* tetragonal BeCu₂ZrS₄ in No. 121: DFT-HSE06 calculated smallest direct gap 2.333 eV
* rhombohedral Ge₆SnTe₈ in No. 148, +1.5% shear strain between [11-20] and [0001]: DFT-HSE06 calculated smallest direct gap 0.500 eV
* rhombohedral Ag₂TeCl₆ in No. 148: r2SCAN+D3(BJ) calculated smallest direct gap 2.855 eV
* monoclinic C₄H₉NO₄Se in No. 7: HSE06+D3 calculated smallest direct gap 5.369 eV
* triclinic CsRbBi₂O₅ in No. 1: DFT-HSE06 calculated smallest direct gap 2.254 eV
* triclinic C₁₆Cl₈N₂ in No. 2: DD-RSH-CAM calculated smallest direct gap 2.841 eV
* RbKPb2Bi2 in P3m1: M06-SX calculated smallest direct gap 0.536 eV
* trigonal NaLi₂IrH₆ in No. 164: rSCAN calculated smallest direct gap 3.703 eV
* Sc3Al2N5 in I-4m2, on the lattice of Sc3Ga2N5: vdW-DF calculated smallest direct gap 2.231 eV
* rhombohedral NaBe₄As₃ in No. 166: DFT-HSE06 calculated smallest direct gap 2.337 eV
* trigonal H₂Ca₂O₃ in No. 164, +0.8% uniaxial strain along [11-20]: ωB97X calculated smallest direct gap 10.36 eV, median energy of the optical transitions 16.93 eV
* triclinic C₄H₆Cl₁₀Si₄ in No. 2, at 4 GPa: HSE06+D3(BJ) calculated smallest direct gap 6.364 eV, hole mass (harmonic mean over directions) 1.605 m_e
* tetragonal HfZr₂Pt₄Bi₄ in No. 121, +3.38% shear strain between [100] and [001]: DFT-HSE06 (remark: doubtful: two programs disagree under PBEsol) calculated smallest direct gap 1.054 eV
* orthorhombic CAuClSe in No. 63, -1.5% biaxial strain in the (010) plane, other dimensions held: r2SCAN0 calculated smallest direct gap 3.860 eV
* monoclinic C₂₂H₁₇N in No. 5: HSE06+D3 calculated smallest direct gap 3.750 eV
* C6H9FO4 in P212121, at 4 GPa: r2SCAN+D4 calculated smallest direct gap 4.547 eV
* orthorhombic Pb₂Zn₃S₂Se₃ in No. 44: DFT-r2SCAN calculated smallest direct gap 1.240 eV
* K2NiF4-type Ca₂SiO₄, at 4 GPa: DFT (LDA) calculated smallest direct gap 4.987 eV
* orthorhombic HfPbO₄ in No. 65, on the lattice of HfSnO4: DFT-PBEsol calculated smallest direct gap 1.502 eV
* tetragonal ordered In₀.₆Ga₀.₄N in No. 119: DFT (LDA) (remark: doubtful: the gap is so narrow that the bands may be crossed or inverted) calculated smallest direct gap 0.076 eV
* SnSiO4 in Cc: PBE0@PBE calculated smallest direct gap 5.870 eV
* wurtzite AlP, -2.25% biaxial strain in the (0001) plane, other dimensions held: DFT-HSE06 calculated smallest direct gap 3.592 eV [expt.: unstrained AlP (F-43m): smallest direct gap 3.62 eV]
* coesite (SiO₂): DD-RSH-CAM calculated smallest direct gap 10.59 eV [expt.: SiO2 (P42/mnm): optical gap 8.75 eV (single crystal, 290 K, optical absorption threshold)]
* rhombohedral ordered AlP₀.₅As₀.₅ in No. 166, on the lattice of Ga2PAs: optB88-vdW calculated smallest direct gap 0.696 eV